Simulation summary

formula; symmetry; system; method; remark; volume [Å³/atom]; observed
AuPd; C2/m; -; MS-PBEl; -; 15.8; -
InGa2AlO6; R-3; -; MACE-MPA-0 (machine-learned potential); -; 10.8; -
Ag₂Rb₂SeTe; P6̄m2; -1% biaxial strain in the (10-10) plane; vdW-DF3-opt2; -; 31.1; -
Ba₃Sr; I4/mmm; -; r2SCAN+SOC; -; 64.6; -
Co₂Sb₂Zr; I4/mmm; -; SOGGA; -; 17.3; -
AuNb₃; Cmmm; -; r²SCAN; -; 17.7; AuNb3 (Pm-3n): volume = 17.66 Å³/atom (diffraction)
rock-salt CaTe; -; -; vdW-DF-cx; -; 31.7; volume = 31.93 Å³/atom (diffraction)
Ru₂SiV; Fm3̄m; at 7.5 GPa; r2SCAN-L; not the ground state; 12.7; -
Al₄Ni₃Pt; Cmmm; -; SevenNet-l3i5 (machine-learned potential); doubtful: it relaxed to a cell whose proportions differ from the given one's by over 8%; 12.8; -
Al₃Ga₂Ti; P4̄m2; -; r2SCAN+SOC; -; 16.6; -
Hf₂Se₃Te₃Ti; P3m1; -; HSE06+D3(BJ); -; 24.8; -
AuTi₂; I4/mmm; -; OFR2; -; 16.7; -
SSe₄Zn₅; I4̄m2; -; SOGGA; -; 21.5; -
AsCuNa₅Sb; R3m; -; PET-MAD-S 1.6 (machine-learned potential); -; 24.3; -
Ni2CuAl2; P3m1; -; GGA-PBEsol; -; 13.0; -
Nb₃P₂; P4/mbm; -; GGA-PBEsol; -; 15.1; -
Ba₆HfO₈; Fm3̄m; at 1 GPa; r²SCAN; -; 20.5; -
CaPdCl5; C2/c; -; r²SCAN; -; 25.6; -
Ga2Al2As3Sb; C2; -2% biaxial strain in the (001) plane; optB86b-vdW; -; 24.1; -
BiF₂O₂Y; P4̄m2; -; SevenNet-0 (machine-learned potential); -; 14.4; -
PbSSeSn; P2/m; -; optB88-vdW; -; 27.3; -
MgCdSe2; P-4m2; -; r²SCAN; -; 27.5; -
As2S2Se; R3m; -; PBEsol+D3(BJ); -; 19.7; -
AuCuGa2Se4; I-42m; -; PET-MAD-S 1.6+D3(BJ) (machine-learned potential); -; 22.7; -